indium nitride (InN) by rev-vdW-DF2 => elastic tensor component C33 212 GPa, elastic tensor component C44 46.2 GPa, elastic tensor component C66 52.7 GPa [measured: InN (P63mc): C33 265 GPa (film, grazing-incidence inelastic x-ray scattering), C44 55 GPa (film, grazing-incidence inelastic x-ray scattering), C66 58 GPa (film, grazing-incidence inelastic x-ray scattering)]
niningerite (MgS) by optB86b-vdW => bulk modulus B 77 GPa [measured: bulk modulus 78.9 GPa]
c-BAs, at the r2SCAN geometry by G0W0 from r2SCAN => calculated direct gap Eg^dir 4.29 eV [measured: smallest direct gap 4.12 eV (298 K, ellipsometry)]
V5Si3 [I4/mcm] by optB86b-vdW => formation energy per atom -0.6 eV/atom [measured: formation enthalpy -472 kJ/mol, or -0.612 eV per atom (give or take 0.021)]
NaCl-type YbS by HSEsol => static k value 14 [measured: static permittivity 9.6 (77 K)]
mercury chloride (HgCl2) [Pnma, orthorhombic] by r2SCAN-L => formation energy per atom -0.8 eV/atom [measured: formation enthalpy -230.1 kJ/mol (orthorhombic, 298 K)]
CrB-type ScSi by revTPSS => formation energy per atom -0.9 eV/atom
cesium gadolinium cadmium selenide (CsGdCdSe3) [Cmcm, orthorhombic] by HSEsol (remark: in its own antiferromagnetic order) => magnetization M 0.0 Bohr magnetons per atom
orthorhombic PrScO3 by MS2 (remark: 4f levels left out) => calculated direct gap Eg^dir 4.81 eV [measured: band gap 4.74 eV]
osmium oxide (OsO4) [C2/c, monoclinic] by rVV10 => formation energy per atom -1.1 eV/atom [measured: formation enthalpy -391.25 kJ/mol]
YbIn3 [Pm-3m] by PBE => volume 25 A^3/atom [measured: volume 24.60 Å³/atom (diffraction)]
Be [P63/mmc] by AM05 => volume 8 A^3/atom [measured: volume 8.11 Å³/atom (diffraction)]
intermetallic PrNi5 [P6/mmm, hexagonal] by PBE+D3 => unit-cell edge length a 4.929 Å, c lattice constant 3.930 Å [measured: a = 4.95, c = 3.97 Å (Zn5Ca type)]
AlVTe2O8 [P21/c] by PBE => unit-cell edge length a 8.330 Å, lattice constant b 4.891 Å, c lattice constant 17.826 Å, beta 112.34 ° [measured: a = 7.935 Å (298 K, X-ray diffraction, on the paper's own axes)]
chromium fluoride (CrF3) [R-3c, rhombohedral] by PBE => spin contribution to the Cr magnetic moment 2.33 Bohr magnetons [measured: ordered moment 3 μB (for Cr, 4.2 K)]
strontium copper oxide (SrCu2O2) [I41/amd, tetragonal] by r2SCAN0 => volume 14 A^3/atom
yttrium molybdenum oxide (Y2Mo4O15) [P21/c, monoclinic] by LDA => formation energy per atom -2.7 eV/atom
FeB-type MnB [Pnma] by rVV10 => unit-cell edge length a 5.450 Å, lattice constant b 2.984 Å, c lattice constant 4.113 Å [measured: a = 5.563, b = 2.977, c = 4.147 Å (300 K, diffraction, on the paper's own axes)]
MnPd [Pm-3m] by PBEsol (remark: in its own antiferromagnetic order) => magnetization M 0.0 Bohr magnetons per atom
vacancy-ordered double perovskite Cs2TeBr6 by AM05 => volume 39 A^3/atom [measured: volume 35.71 Å³/atom (diffraction)]
indium phosphide (InP) by PET-OMATPES (a learned potential that was trained on r2SCAN), at its own relaxed structure and not DFT's => volume 26 A^3/atom [measured: volume 25.41 Å³/atom (diffraction)]
zinc-blende CdSe [F-43m, cubic] by vdW-DF-cx => elastic tensor component C33 60.8 GPa, elastic tensor component C44 20.3 GPa, elastic tensor component C66 20.3 GPa
Ti3SiC2 MAX phase by r2SCAN => unit-cell edge length a 3.068 Å, c lattice constant 17.676 Å [measured: a = 3.074, c = 17.68 Å (diffraction)]
CaTaO2N [Pmc21, orthorhombic], at the r2SCAN geometry by B3LYP => calculated direct gap Eg^dir 3.13 eV [measured: CaTaO2N (perovskite, Pnma): optical gap 2.4 eV (powder, from absorption onset wavelength, diffuse reflectance)]